DFT results

evGW0@r²SCAN gives MgZn3S2Se2 in #160 (ε_[0001] = +0.5%, uniaxial) a calculated smallest direct gap of 3.068 eV.
WC gives Cu2HgPbS4 in I-42m a density of states within about 0.2 eV of the Fermi level of 0.290 states/eV per atom.
rVV10 predicts that As2OS2 in P4/nmm has a volume of 17.8 Å³/atom.
r²SCAN predicts that NaCdPSe4 in #82 (in the unit cell of NaCdPS4) (remark: without LO-TO splitting) has a highest zone-center phonon frequency of 447 cm-1.
r²SCAN predicts that Cd2HgZnS4 in #160 has a calculated smallest direct gap of 0.965 eV.
HSE gives Sn3Si6C in Imm2 a volume of 21.6 Å³/atom.
GGA-PBEsol gives Ta2Zr2GeSi in P4mm a formation energy of -0.34 eV/atom.
HISS predicts that NiSn in P63/mmc has a lowest optical phonon at the zone centre (negative if imaginary) of 136.4 cm⁻¹.
HSE06+BSE predicts that scheelite-type calcium molybdate (+1% (110) biaxial strain) has a binding energy of the lowest direct exciton of 1.378 eV, an energy of the lowest bright exciton of 3.797 eV and a refractive index at 589 nm with excitons of 2.101. In the lab, unstrained CaMoO4 (powellite, tetragonal, I41/a) shows a refractive index of 1.974 (at 589 nm).
SevenNet-0 (machine-learned potential) predicts that YAl2Ge2 in #164 has a volume of 21.1 Å³/atom. As measured, it has a volume of 20.52 Å³/atom (diffraction).
HSE gives CsGaPH in P3m1 a calculated smallest direct gap of 2.291 eV and a hole mass (harmonic mean over directions) of 0.619 m_e.
mBEEF gives InGa3PSb3 in P3m1 (-3% uniaxial strain along [1-100], other dimensions held) a density of states within about 0.2 eV of the Fermi level of 0.066 states/eV per atom.